Computed values

With DFT-PBE, we obtain for La2PtI2 (space group P-3m1) a formation energy of -1.3 eV/atom.

With r2SCAN+rVV10, we obtain for W3Se2Br12 (space group C2/m) a formation energy of -0.6 eV/atom.

Calculations on V4OF6 (space group P4/mmm) with r2SCAN+U yield a formation energy of -2.5 eV/atom.

With r2SCAN+U, we obtain for alpha-quartz beryllium fluoride a formation energy of -3.5 eV/atom. Measurements on it find a formation enthalpy of -1026.8 kJ/mol (quartz type, 298 K).

Calculations on Sr3CaSiI4 (space group C2/m) with r2SCAN+rVV10 yield a formation energy of -1.4 eV/atom.

Calculations on LuYF6 (space group P21/m) with DFT-r2SCAN yield a formation energy of -4.4 eV/atom.

With r2SCAN+rVV10, we obtain for VF2 (space group P-31m) a formation energy of -3.0 eV/atom.

Calculations on BaCoNi4As3 (space group Cmcm) with DFT-r2SCAN yield a formation energy of -0.5 eV/atom.

With DFT-r2SCAN, we obtain for Ba4SnTeS4 (space group P21/m) a formation energy of -2.0 eV/atom.

Calculations on FeTi3S6 (space group P-31c) with DFT-r2SCAN yield a formation energy of -1.4 eV/atom.

With DFT-r2SCAN, we obtain for In2Pa(PF6)F6 (space group R-3) a formation energy of -3.0 eV/atom.

With DFT-r2SCAN, we obtain for LaCu5P3 (space group Cmcm) a formation energy of -0.5 eV/atom.

Calculations on Mn4P2S (space group R-3m) with r2SCAN+rVV10 yield a formation energy of -0.7 eV/atom.

Calculations on NbWS (space group P4/nmm) with r2SCAN+rVV10 yield a formation energy of -0.6 eV/atom.

With DFT-r2SCAN, we obtain for ScMnH8 (space group P-42m) a formation energy of 0.1 eV/atom.

With DFT-r2SCAN, we obtain for Ni2AuSn2Sb2 (space group R-3m) a formation energy of -0.1 eV/atom.

With DFT-r2SCAN, we obtain for TaAs (space group I41md) a formation energy of -0.6 eV/atom.

With r2SCAN+rVV10, we obtain for CsGeBr2Cl (space group Cm) a formation energy of -1.4 eV/atom.

Calculations on cubic RbClO4 (space group F-43m) with DFT-r2SCAN yield a formation energy of -0.7 eV/atom. Measurements on RbClO4 (Pnma) find a formation enthalpy of -437.19 kJ/mol (298 K).

With DFT-r2SCAN, we obtain for EuIrP (space group P213) a formation energy of -1.2 eV/atom.

With DFT-r2SCAN, we obtain for LiFeCrOsO6 (space group R3) a formation energy of -1.8 eV/atom.

With DFT-r2SCAN, we obtain for Fe2Sc2F13 (space group P-4) a formation energy of -3.2 eV/atom.

Calculations on Ba8CuS (space group P-3m1) with DFT-r2SCAN yield a formation energy of -0.5 eV/atom.

Calculations on MnCoB2 (space group P21/m) with DFT-PBE yield a formation energy of -0.4 eV/atom.

With DFT-r2SCAN, we obtain for Ba2Mn2P2O (space group R-3m) a formation energy of -1.4 eV/atom.

Calculations on Cu2ZnMn2Se4 (space group Fmm2) with DFT-r2SCAN yield a formation energy of -0.6 eV/atom.

Calculations on Sm3BiN (space group Pm-3m) with DFT-PBEsol yield a formation energy of -1.0 eV/atom.

Calculations on ZrTiSi2 (space group Pmc21) with DFT-r2SCAN yield a formation energy of -0.8 eV/atom.

With r2SCAN+U, we obtain for Rb2MnPtF6 (space group I4/mmm) a formation energy of -2.5 eV/atom.

With DFT-r2SCAN, we obtain for YMoB4 (space group Pbam) a formation energy of -0.7 eV/atom.

With DFT-r2SCAN, we obtain for phosphorus oxynitride (PON) (space group P212121) a formation energy of -1.3 eV/atom. When PON (alloy, I-42d) is measured, the formation enthalpy is -371.7 kJ/mol, or -1.284 eV/atom (298 K, high-temperature solution calorimetry in sodium molybdate melt).

With r2SCAN+rVV10, we obtain for NiBi2 (space group Cmcm) a formation energy of 0.1 eV/atom.